PET-MAD-S 1.6 (machine-learned potential) predicts that ZrAg in #221 has a formation energy per atom of 0.04 eV per atom.
PET-OMat-S (machine-learned potential) gives LiCaGa in P-6m2 (on the lattice of LiCaSn) (remark: without LO-TO splitting) a top zone-centre optical mode of 292 1/cm.
PBE predicts that silica in #141 has a lowest zone-centre optic mode frequency (negative when imaginary) of 331.7 1/cm and an ε∞ (isotropic average) of 3.272. In experiments on SiO2 (amorphous), the electronic permittivity is 2.25.
RPBE gives TlAlF4 in P4/mmm (+1.5% uniaxial strain along [001]) a volume per atom of 15.7 Å3/atom. Measurements on unstrained TlAlF4 (P4/mmm) find a volume of 14.36 Å³/atom (diffraction).
PBE predicts that Co in Fd-3m has an incompressibility of 188 GPa. When Co (P63/mmc) is measured, the bulk modulus is 190.1 GPa (single crystal, from single-crystal elastic constants).
PBEsol gives Y2Ru3Ni in #166 a D(E) averaged from about 0.2 eV below to about 0.2 eV above EF of 0.723 states/eV per atom.
WC gives a sheet of TiSnS4 (+2.4% biaxial strain in its plane) a VBM depth below vacuum of 6.49 eV.
PBE predicts that FeNi2Nb4As8 in #115 has a net magnetization of 0.08 μB per atom.
rSCAN predicts that Hf2TiIrSi4 in #6 (ε_[010] = -0.75%, uniaxial) has a D(E) averaged from about 0.2 eV below to about 0.2 eV above EF of 0.405 states/eV per atom.
B3LYP gives calcium chloride in #136 (at p = 3 GPa) a calculated band-gap energy of 7.23 eV. In experiments on CaCl2 (Pnnm) at ambient pressure, the band gap is 10.5 eV (single crystal, XPS and quantum yield).
LDA predicts that Al2AsSb in #115 has a volume per atom of 25.2 Å3/atom.
PET-MAD-S 1.6 (machine-learned potential) predicts that wurtzite zinc telluride in #186 has a lowest zone-centre optic mode frequency (negative when imaginary) of 45.99 1/cm.
PBEsol gives BaAu5 in #191 a D(E) averaged from about 0.2 eV below to about 0.2 eV above EF of 0.463 states/eV per atom.
PET-OMat-S (machine-learned potential) predicts that In4PSb3 in #38 has a volume per atom of 33.9 Å3/atom.
LDA gives In2Al2SbAs3 in #6 (remark: doubtful) a hole eff. mass (directional harmonic avg.) of 0.091 m_e.
PBEsol predicts that Zn5S3SeTe in R3m has a formation energy per atom of -0.65 eV per atom.
PBEsol gives Rb2GeS3 in #12 (+4.5% biaxial strain parallel to (001)) an a-axis length of 14.05 Å, a unit-cell parameter b of 7.139 Å, a cell parameter along the c axis of 9.639 Å, a theoretical density of 2.939 g cm⁻³, a mean nearest-neighbor separation of 2.574 Å and a d_min(Ge–first shell) of 2.174 Å.
PBE predicts that NbMo3S8 in #187 (remark: doubtful: it includes the strain energy of another functional's geometry) has a formation energy per atom of -0.92 eV per atom.
PET-OMat-S (machine-learned potential) gives Cd3PAs in #67 an incompressibility of 48 GPa.
PET-OMAD-S (machine-learned potential) gives fluorite-type SnO2 in Fm-3m a volume per atom of 11.0 Å3/atom. In experiments on SnO2 (P42/mnm), the volume is 11.92 Å³/atom (diffraction).
PBEsol gives Ca3GaN3 in #123 a theoretical density of 3.489 g cm⁻³, a mean nearest-neighbor separation of 2.097 Å, an a-axis length of 3.520 Å, a cell parameter along the c axis of 8.912 Å and a mean distance between the gallium site and the 2 closest atoms of 1.779 Å.
MACE-MPA-0 (machine-learned potential) predicts that MnFe2CoPt8 in #25 has a volume per atom of 14.7 Å3/atom.
MACE-MPA-0 (machine-learned potential) predicts that YInGa2Al2P6 in #8 (-2.4% biaxial strain parallel to (010)) has a ΔE vs. the undeformed cell of 10.34 meV/atom and a mean biaxial stress (tension positive) of -2.873 GPa.
PET-OMat-S (machine-learned potential) gives RbZn4As3 in #123 (+0.75% biaxial strain parallel to (001)) a lowest zone-centre optic mode frequency (negative when imaginary) of 40.00 1/cm.